{"formula": "(010)-oriented orthorhombic MgSiN2 surface", "case": "13.0 Å thick film", "xc": "DFT (PBE)", "electron affinity [eV]": 2.51}
{"formula": "AuSn2Sb2", "sg": "C2/c", "case": "(001) surface, 6.5 Å film", "xc": "DFT (PBEsol)", "mean NN distance [angstrom]": 2.681, "slab thickness d between the centres of the outermost atoms [angstrom]": 5.862, "minimum nearest-neighbour distance [angstrom]": 2.654}
{"formula": "Ga2TeSe", "sg": "#156", "case": "two-dimensional crystal, 1 monolayer", "xc": "HSE06@PBE", "remark": "doubtful", "electron affinity [eV]": 3.90}
{"formula": "(11-20)-oriented ZnAl3C3 surface", "sg": "#160", "case": "8.4 Å thick film", "xc": "DFT-LDA", "remark": "doubtful: it includes the strain energy of another functional's geometry", "surface energy [J m-2]": 1.96}
{"formula": "SnSi7", "sg": "#160", "case": "Vac_{Sn}^0 center, supercell size: 32 atoms", "xc": "vdW-DF", "remark": "doubtful: the moment doesn't fit the electron count, so bands are partly filled on this k-mesh", "total spin moment per cell [μ_B]": 0.957, "maximum local spin moment [μ_B]": 0.230}
{"formula": "CsCl-type LaMg", "xc": "r2SCAN meta-GGA", "volume per atom [Å³/atom]": 31.5, "expt.": "volume 31.05 Å³/atom (diffraction)"}
{"formula": "Al4P3As", "sg": "#38", "case": "Pb_{Al} center (next to 2 As and 2 P), with 6.25% lead", "xc": "DFT-LDA", "lattice parameter along the a axis [angstrom]": 3.900, "lattice parameter b [angstrom]": 7.834, "unit-cell edge length c [angstrom]": 11.07, "average nearest-neighbor distance at the 4-coordinate dopant site [angstrom]": 2.660, "relative variation of the volume per atom [%]": 2.054}
{"formula": "AlSb", "sg": "F-43m", "case": "(110) surface, 17.6 Å film", "xc": "DFT-LDA", "surface energy [J m-2]": 0.72}
{"formula": "(001)-oriented CoNiSi4 surface", "sg": "#12", "case": "12.8 Å thick film", "xc": "DFT-LDA", "mean NN distance [angstrom]": 2.268, "slab thickness d between the centres of the outermost atoms [angstrom]": 11.80, "minimum nearest-neighbour distance [angstrom]": 2.231}
{"formula": "(10-10)-oriented AgCl surface", "sg": "#186", "case": "7.3 Å thick film", "xc": "HSE06@PBE", "theoretical Eg [eV]": 2.81, "expt.": "bulk AgCl (Fm-3m): band gap 3.25 eV (4.2 K, optical absorption)"}
{"formula": "MgGeSi2O6", "sg": "#146", "case": "two-dimensional crystal, 2-layer slab", "xc": "DFT-LDA", "cleavage energy Ecl [J m-2]": 0.37}
{"formula": "ScVSi2", "sg": "#31", "case": "Va_{Si}^0 center (next to 4 Sc, 2 Si and 3 V), supercell size: 32 atoms", "xc": "DFT (PBE)", "average outward displacement of the defect's nearest neighbors [angstrom]": -0.026, "largest displacement of a host atom [angstrom]": 0.150}
{"formula": "Cu2Au7Zn3", "sg": "P-62m", "xc": "DFT-LDA", "formation energy [eV atom⁻¹]": -0.05}
{"formula": "(010)-oriented SnSi2N4 surface", "sg": "#11", "case": "7.6 Å thick film", "xc": "HSE06@PBE", "electron affinity [eV]": 5.28}
{"formula": "(100)-oriented θ-Al2O3 surface", "case": "11.5 Å thick film", "xc": "PBE+D3", "theoretical Eg^dir [eV]": 4.541, "expt.": "bulk Al2O3 (hR10, R-3c): band gap 8.7 eV (ceramic, >99% purity)"}
{"formula": "NbMoS4", "sg": "#12", "xc": "PBE+D3(BJ)", "volume per atom [Å³/atom]": 17.9}
{"formula": "(010)-oriented TaVF surface", "sg": "#8", "case": "6.1 Å thick film", "xc": "DFT (PBEsol)", "density of states within about 0.2 eV of the Fermi energy [states/eV per atom]": 0.793}
{"formula": "(10-10)-oriented alpha-Hf surface", "case": "10.9 Å thick film", "xc": "r2SCAN meta-GGA", "mean NN distance [angstrom]": 3.101, "slab thickness d between the centres of the outermost atoms [angstrom]": 9.016, "minimum nearest-neighbour distance [angstrom]": 3.092}
{"formula": "HfTa2C3", "sg": "#12", "case": "P_{C} center (site 1 of 2), 1 of 15 replaced", "xc": "MACE-MPA-0 (machine-learned potential)", "energy of substitution [eV]": 1.18}
{"formula": "Fe2NiAl3", "sg": "#164", "xc": "DFT (PBEsol)", "vt (polycrystal) [km/s]": 4.540, "Debye temperature from elastic constants [K]": 663.8}
{"formula": "SnSb2Te4", "sg": "#166", "case": "two-dimensional crystal, 1 monolayer", "xc": "rSCAN", "electron affinity [eV]": 4.22}
{"formula": "Ge5As3", "sg": "#221", "case": "As_{Ge}^0 center (next to 6 Ge), supercell size: 32 atoms", "xc": "DFT (PBEsol)", "density of states within about 0.4 eV of the Fermi energy [states/eV per atom]": 0.431}
{"formula": "NbPt2Si3", "sg": "Pmc21", "case": "neutral Nb-on-Pt antisite (5-fold site), 24-atom cell", "xc": "DFT-LDA", "average outward displacement of the defect's nearest neighbors [angstrom]": 0.093, "largest displacement of a host atom [angstrom]": 0.170}
{"formula": "Li4C2PN3", "sg": "Amm2", "xc": "HSE06@PBE", "theoretical Eg^dir [eV]": 2.966}
{"formula": "Pb6SSe3Te2", "sg": "P3m1", "case": "In substituting for Pb (site 6 of 6), 1 in 18", "xc": "r2SCAN meta-GGA", "lattice parameter along the a axis [angstrom]": 4.421, "unit-cell edge length c [angstrom]": 21.60, "average nearest-neighbor distance at the 6-coordinate dopant site [angstrom]": 3.014, "relative variation of the volume per atom [%]": -0.777}
{"formula": "(110)-oriented zinc blende InSb surface", "case": "6.9 Å thick film", "xc": "DFT (PBEsol)", "remark": "doubtful: the gap is so narrow that the bands may be crossed or inverted", "theoretical Eg^dir [eV]": 0.815, "expt.": "bulk InSb (zinc blende, F-43m): band gap 0.24 eV"}
{"formula": "rutile MgF2", "case": "O_{F} center, +1.5% (001) epitaxial strain, dopant fraction 1/16", "xc": "DFT (PBE)", "lattice parameter along the a axis [angstrom]": 4.754, "unit-cell edge length c [angstrom]": 3.068, "average nearest-neighbor distance at the 3-coordinate dopant site [angstrom]": 2.061, "relative variation of the volume per atom [%]": 0.335}
{"formula": "(11-20)-oriented Pb3CdS4 surface", "sg": "#166", "case": "8.2 Å thick film", "xc": "DFT (PBE)", "theoretical Eg^dir [eV]": 1.636}
{"formula": "HfNI", "sg": "#166", "case": "two-dimensional crystal, 1 monolayer", "xc": "SevenNet-0+D3(BJ) (machine-learned potential)", "cleavage energy Ecl [J m-2]": 0.33}
{"formula": "TiTaNbC3", "sg": "I4mm", "case": "(110) surface, 4.4 Å film", "xc": "DFT (PBE)", "density of states within about 0.2 eV of the Fermi energy [states/eV per atom]": 0.406}
{"formula": "(100)-oriented Ba4In2S5Te2 surface", "sg": "#127", "case": "4.2 Å thick film", "xc": "PBE0@PBE", "electron affinity [eV]": 2.29}
{"formula": "(100)-oriented TiGeSi surface", "sg": "#43", "case": "4.9 Å thick film", "xc": "r2SCAN meta-GGA", "remark": "doubtful: it includes the strain energy of another functional's geometry", "surface energy [J m-2]": 1.14}